DFT results

Q: What does AM05 give for cubic ScCo₂ (space group Fd3̄m)?
A: The density of electronic states g(E) within roughly 0.4 eV on either side of the Fermi level is 1.202 states/eV per atom, the electron spin polarization in an energy window around E_F is -48.28 % and the maximum local spin moment is 1.202 μB.

Task: estimate the RS-DDH result for monoclinic TeSe₃O₈ (space group Pm).
Answer: E_onset (α = 10 μm⁻¹) 5.847 eV, reflectivity at 589 nm 11.35 %, refractive index at a wavelength of 589 nm 2.016, extinction coefficient k at 589 nm 0.000, refractive index at a wavelength of 193 nm 3.034 and extinction coefficient k at 193 nm 0.918

Q: What does DFT-HSE06 give for tetragonal TiWCr₂N₂ (110) (space group P4mm) (d_slab = 6.2 Å)?
A: The density of electronic states g(E) within roughly 0.2 eV on either side of the Fermi level is 0.392 states/eV per atom.

Q: What does DFT-r2SCAN give for orthorhombic CsO₂Cl (100) (space group Cmcm) (d_slab = 6.5 Å)?
A: The ionization potential (IP) is 4.80 eV.

Q: What does DFT (LDA) give for a film, in (101) orientation, of TaAu (film thickness ~12 Å, {111}-oriented with respect to the parent cubic axes)?
A: The density of electronic states g(E) within roughly 0.2 eV on either side of the Fermi level is 0.696 states/eV per atom.

Q: What does EAM (force field) give for the (100) surface of AgAl3 (space group P4/nmm) (10.1 Å film)?
A: The surface energy per unit area is 1.08 J/m^2.

Task: estimate the DFT (LDA) result for hexagonal MgSc₄C₂S (space group P6̄m2) (remark: doubtful: it includes the strain energy of another functional's geometry).
Answer: formation energy -0.94 eV per atom

Q: What does DFT (LDA) give for Zr4NbC2N3 (space group R3m)?
A: The density of electronic states g(E) within roughly 0.4 eV on either side of the Fermi level is 0.276 states/eV per atom.

Task: estimate the DFT-PBEsol result for hexagonal YSi₂ (space group P6/mmm).
Answer: density of electronic states g(E) within roughly 0.4 eV on either side of the Fermi level 0.520 states/eV per atom

Task: estimate the GAM result for the neutral O self-interstitial (Oᵢ) in rhombohedral Sc₃Al₃WO₁₂ (space group R3) (38-atom host supercell).
Answer: theoretical width of the largest electronic gap close to E_F 2.477 eV and theoretical HOMO-LUMO gap 0.000 eV

Task: estimate the HISS result for the (100) surface of Zr2ZnAl (space group I4/mmm) (4.3 Å film).
Answer: theoretical bandgap energy 0.00 eV

Q: What does rVV10 give for a 2D sheet of rhombohedral ZrS₂ (space group R3̄m) (1L)?
A: The ionization potential (IP) is 6.60 eV.
In experiments on ZrS2 (P-3m1), the ionisation energy is 6.9 eV (single crystal, (001) face, photoemission threshold).

Q: What does r²SCAN+rVV10 give for a neutral H interstitial in LaCrP2O8 (space group P-3) (36-atom cell, from the pure elements) (remark: doubtful: it includes the strain energy of another functional's geometry)?
A: The defect formation enthalpy ΔH_f is 1.81 eV.

Task: estimate the DFT-PBEsol result for a W-for-Hf substitution (WHf) in tetragonal Hf₂AlGe₄ (space group P4̄m2) (1-in-8 replacement).
Answer: density of electronic states g(E) within roughly 0.4 eV on either side of the Fermi level 0.283 states/eV per atom

Q: What does r²SCAN+D3(BJ)-ATM+SOC give for the neutral Ru vacancy (VRu) (next to 3 Mo, 8 Ru and 1 W) in hexagonal ordered W₀.₂₅Mo₀.₇₅Ru₃ (space group P6̄m2) (48-atom host supercell)?
A: The density of electronic states g(E) within roughly 0.4 eV on either side of the Fermi level is 0.959 states/eV per atom.

Q: What does DFT-r2SCAN give for orthorhombic FeCoNi₃ (001) (space group Cmcm) (d_slab = 6.9 Å)?
A: The workfunction is 4.64 eV.